First-principles data

Crystal, Symmetry, System, lab value, Method, Remark, Result
(0001) ZnPd3 surface, #194, 4.5 Å slab, -, PET-OMAD-S (machine-learned potential), -, surface energy γ 1.5 J m⁻²
NbWTe4, -, "V_{Te}^{0} (next to 1 Nb and 2 W) in a sheet, 36-atom cell, μi = μi(pure element)", -, r²SCAN, -, E_f 2.3 eV
ZrTiO4, I-4m2, "neutral Zr vacancy, under +1.6% of biaxial strain in the (001) plane, 30-atom cell, from the pure elements", -, MACE-MPA-0+D3(BJ) (machine-learned potential), -, E_f 15.3 eV
Al2Ga2GeO8, #12, "Pb_{Ga}, substitution level 1/4", -, PBEsol, doubtful, net spin magnetic moment per cell 0.287 μB; maximum site-projected spin moment 0.073 μB
Al2Ga2InAs5, #8, -, -, PBE+D3(BJ), -, theoretical smallest direct gap 0.483 eV
(11-20) HfOTe surface, #156, 5.3 Å slab, -, optB88-vdW, doubtful: it includes the strain energy of another functional's geometry, surface energy γ 0.6 J m⁻²
H12CrN4Cl2I, #12, -, "a = 9.877, b = 8.497, c = 6.047 Å (crystal structure refinement, on the paper's own axes)", PBEsol, -, a 9.139 Å; unit-cell parameter b 7.989 Å; lattice parameter c 7.703 Å
(001) monoclinic WNiO4 surface, -, 7.3 Å slab, -, PBEsol, not the ground state, maximum site-projected spin moment 1.473 μB
(010) SnCuAg2 surface, #11, 9.1 Å slab, -, PBE, -, work function φ 4.5 eV
3R-WS2, #160, "atomically thin sheet, thickness 1 layer", "WS2 (R3m): optical gap 2.02 eV (film, 1 layer, photoluminescence band centre)", rev-vdW-DF2, -, theoretical electronic band gap 1.9 eV
wurtzite ZnTe, P63mc, "(10-10) surface, 15.1 Å film", ZnTe (phase not stated): ionisation energy 5.76 eV (photothreshold), PW91, -, E_vac − E_VBM 5.3 eV
Zr3HfLa4O14, #166, -, -, PBEsol, -, theoretical widest band gap in the vicinity of the Fermi level 3.991 eV; theoretical energy separation between the highest filled and lowest empty states 3.991 eV
YGa4AlN6, Cm, "neutral Ga vacancy (site 2 of 2), 36-atom cell", -, PBE0@PBE, -, theoretical energy separation between the highest filled and lowest empty states 1.887 eV; net spin magnetic moment per cell 3 μB; maximum site-projected spin moment 0.254 μB
(110) AlAs surface, -, 10.1 Å slab, -, PBEsol, doubtful: it includes the strain energy of another functional's geometry, surface energy γ 0.8 J m⁻²
TaVC2, #141, "Mo_{Ta}, substitution level 1/8", -, PBEsol, -, a 4.304 Å; lattice parameter c 8.558 Å; avg. dopant–NN distance (6 neighbors) 2.155 Å; relative change in volume per atom -0.594 %
CoCl2, #164, "atomically thin sheet, 3 layers thick", "CoCl2 (R-3m): band gap 3.9 eV (film, 1 layer, scanning tunnelling spectroscopy at low temperature)", revPBE, -, theoretical electronic band gap 0.5 eV